Calculated properties

## cubic FLaO (F-43m)
DFT (r2SCAN) results
volume: 15.8 Å³ per atom
experiment: FLaO (R-3m): volume = 15.96 Å³/atom (diffraction)

## CuSiZr (Pnma)
DFT (r2SCAN) results
share of sunlight that a flat surface absorbs: 49 %
plasmonic quality −ε1/ε2 at 633 nm: 0.00
reflectance at 633 nm: 49 %